[PBEsol] ordered Hf0.25Zr0.5Ti0.25O2 (space group P2/m) (remark: doubtful): hole mass (harmonic mean over directions) = 0.659 m_e
[PBEsol] Ti5NbC3N3 (space group P3m1) (remark: doubtful: it includes the strain energy of another functional's geometry): formation energy = -1.35 eV/atom
[PBEsol] NaAg2Br2I (space group P3m1) (remark: without LO-TO splitting): highest zone-center phonon frequency = 168 cm-1
[EAM (force field)] B2 AlNi, +1.5% biaxial strain in the (111) plane (remark: without LO-TO splitting): highest zone-center phonon frequency = 329 cm-1
[PBE] WTi3Si4 (space group Pmm2), -4.5% uniaxial strain along [001]: volume = 14.7 Å³/atom
[r2SCAN] ordered Cd0.75Zn0.25S0.75Se0.25 (space group Imm2): energy relative to the R3m order = 1.465 meV/atom
[r2SCAN] TlPbBr3 (space group Pm-3m): volume = 40.5 Å³/atom
[WC] Ge2C (space group P3m1), at 4 GPa: density of states within about 0.4 eV of the Fermi level = 0.146 states/eV per atom
[PBEsol] ordered Si0.5Ge0.2Sn0.3 (space group R3m), -1.5% biaxial strain in the (0001) plane: calculated band gap = 0.00 eV
[LDA] ordered Ga0.5Al0.5N (space group P3m1): mean electron effective mass = 0.26 m_e
[r2SCAN] TiSi3O8 (space group Immm): formation energy = -2.91 eV/atom
[PBEsol] CrSeO4 (space group C2/c), on the lattice of PdSeO4: mean distance to the nearest neighbour = 1.729 Å, mean distance from the Cr site to its 4 nearest neighbours = 1.969 Å
[r2SCAN] ordered Hf0.5Zr0.5SSe, isolated sheet: ionization energy = 6.14 eV
[HSE06@PBE] matlockite PbFCl, +3% biaxial strain in the (001) plane, other dimensions held: calculated smallest direct gap = 4.414 eV; vs measured: unstrained PbFCl (P4/nmm): optical gap = 4.59 eV (single crystal, transmission edge)
[PBE] Ti3Pt3GeSi2 (space group P-6): volume = 15.3 Å³/atom
[PET-MAD-S 1.6 (machine-learned potential)] ordered YSc0.5In0.5N2 (space group C2/m), -1% biaxial strain in the (100) plane: volume = 13.1 Å³/atom